r2SCAN+rVV10 run on Sr3SiO (space group Pnma) finished: mean atomic volume = 25 Å3/atom [observed: volume = 25.54 Å³/atom (diffraction)]
r2SCAN+D4 run on LaC9 (space group P-3m1) finished: mean atomic volume = 10 Å3/atom
r2SCAN run on Ag4Ir4O13 (space group F-43m) finished: mean atomic volume = 12 Å3/atom
r2SCAN+rVV10 run on La2Bi4O8Te (space group P4/mmm) finished: mean atomic volume = 20 Å3/atom
r2SCAN+rVV10 run on LiVMoO6 (space group P2_1/m) finished: mean atomic volume = 11 Å3/atom
r2SCANh run on orthorhombic perovskite LaInO3 finished: mean atomic volume = 14 Å3/atom [observed: volume = 13.97 Å³/atom (295 K, diffraction)]
r2SCAN run on Ta15CuB16 (space group Pmm2), nonmagnetic calculation finished: mean atomic volume = 11 Å3/atom
r2SCAN run on Na3Y4CuSe2S6 (space group Cm) finished: mean atomic volume = 23 Å3/atom
r2SCANh run on Y16AuGa15O48 (space group P-1) finished: mean atomic volume = 11 Å3/atom
r2SCAN run on SnIr3Te5 (space group P2/m) finished: mean atomic volume = 24 Å3/atom
r2SCAN run on VSe (space group P6_3/mmc), nonmagnetic calculation finished: mean atomic volume = 16 Å3/atom [observed: VSe (P63/mmc): volume = 16.59 Å³/atom (diffraction)]
r2SCAN run on Li31Zr16N31 (space group Cm) finished: mean atomic volume = 10 Å3/atom